{"formula": "cubic iron monoaluminide", "sg": "Pm-3m", "case": "(110) biaxial strain, ε = +2%", "xc": "PBE", "density of states N(E) averaged over approximately EF ± 0.2 eV [states/eV per atom]": 1.113, "mean Fermi speed [10⁵ m/s]": 3.037, "spin polarisation of the electronic states near the Fermi level [%]": -75.34, "largest local spin magnetic moment μ_spin [μ_B]": 0.749, "expt.": "unstrained FeAl (Pm-3m): ordered moment 0 μB (for Fe)"}
{"formula": "LiIrGa2", "sg": "Fm-3m", "case": "+3% biaxial strain in the (001) plane, other dimensions held", "xc": "rSCAN", "density of states N(E) averaged over approximately EF ± 0.2 eV [states/eV per atom]": 0.394, "mean Fermi speed [10⁵ m/s]": 8.163}
{"formula": "orthorhombic TiVO4", "sg": "Cmmm", "xc": "PBE", "density of states N(E) averaged over approximately EF ± 0.2 eV [states/eV per atom]": 0.466, "spin polarisation of the electronic states near the Fermi level [%]": 99.31, "largest local spin magnetic moment μ_spin [μ_B]": 0.918}
{"formula": "Pd2GeSi", "sg": "Pmn21", "case": "-1% biaxial strain in the (010) plane", "xc": "PBEsol", "density of states N(E) averaged over approximately EF ± 0.2 eV [states/eV per atom]": 0.240, "strain energy [meV per atom]": 1.982, "average in-plane stress (tensile positive) [GPa]": -2.092}
{"formula": "rhombohedral CuBiO3", "sg": "R-3c", "case": "pressure: 6 GPa", "xc": "PBEsol+D3", "remark": "doubtful", "density of states N(E) averaged over approximately EF ± 0.2 eV [states/eV per atom]": 0.297}
{"formula": "ZrSe2", "case": "sheet, on the lattice of TiSe2", "xc": "PBE", "density of states N(E) averaged over approximately EF ± 0.2 eV [states/eV per atom]": 0.233}
{"formula": "orthorhombic CoCu3", "sg": "Cmmm", "xc": "PBE", "density of states N(E) averaged over approximately EF ± 0.2 eV [states/eV per atom]": 0.679, "mean Fermi speed [10⁵ m/s]": 3.450, "spin polarisation of the electronic states near the Fermi level [%]": -48.46, "largest local spin magnetic moment μ_spin [μ_B]": 1.331}
{"formula": "CuInO2", "sg": "P3m1", "xc": "r2SCAN", "density of states N(E) averaged over approximately EF ± 0.2 eV [states/eV per atom]": 0.425, "mean Fermi speed [10⁵ m/s]": 1.881}